DFT results

| compound | space group | system | functional | remark | work function [eV] | experiment |
|---|---|---|---|---|---|---|
| (100)-oriented NbVO₄ surface | I4̄m2 | 5.8 Å thin film | DFT-PBEsol | - | 3.93 | - |
| TiPI | P3m1 | nanosheet, 3 monolayers | DFT (LDA) | doubtful | 3.84 | - |
| (101̄0)-oriented NiRuSi surface | P6̄2m | 17.3 Å thin film | DFT-PBEsol | - | 5.05 | - |
| (112̄0)-oriented delafossite CoPtO₂ surface | - | 4.2 Å thin film | DFT-r2SCAN | - | 4.80 | - |
| (0001)-oriented hcp titanium surface | - | 20.9 Å thin film | DFT-PBE | - | 4.42 | work function 4.45 eV ((0001) face) |
| SnZrS₄ | P2/m | nanosheet, 4 monolayers | DFT-PBEsol | - | 6.46 | - |
| Ni₅Pd | - | (100) surface slab, ~8 Å slab cut parallel to the {110} planes of the cubic parent structure | DFT-r2SCAN | - | 4.25 | - |
| (110)-oriented PtHfSi surface | Pnma | 6.7 Å thin film | DFT-PBE | - | 4.16 | - |